Simulation summary

- B3 aluminum arsenide, +0.75% (110) biaxial strain: r2SCAN+D3(BJ) (remark: without LO-TO splitting) maximum zone-center phonon frequency (no LO-TO splitting) 361 cm-1 [expt.: unstrained AlAs (zinc blende, F-43m): highest zone-centre phonon 363 cm⁻¹ (Raman)]
- rock-salt lithium hydride: PBEsol (remark: without LO-TO splitting) maximum zone-center phonon frequency (no LO-TO splitting) 622 cm-1 [expt.: highest zone-centre phonon 590.4 cm⁻¹ (zone-centre TO phonon)]
- NiAl (space group P-6m2): PBE (remark: without LO-TO splitting) maximum zone-center phonon frequency (no LO-TO splitting) 358 cm-1
- HgCsBr$_{3}$ (space group Pm-3m): PBEsol (remark: without LO-TO splitting) maximum zone-center phonon frequency (no LO-TO splitting) 150 cm-1
- half-Heusler niobium iron antimonide: PBEsol (remark: without LO-TO splitting) maximum zone-center phonon frequency (no LO-TO splitting) 271 cm-1
- GaAl$_{2}$N$_{3}$ (space group I4/mmm): PBEsol (remark: without LO-TO splitting) maximum zone-center phonon frequency (no LO-TO splitting) 714 cm-1
- hexagonal rubidium antimonide (space group P6$_{3}$/mmc): PBEsol (remark: without LO-TO splitting) maximum zone-center phonon frequency (no LO-TO splitting) 93 cm-1
- strontium hexaboride (space group Pm-3m): PBEsol (remark: without LO-TO splitting) maximum zone-center phonon frequency (no LO-TO splitting) 1230 cm-1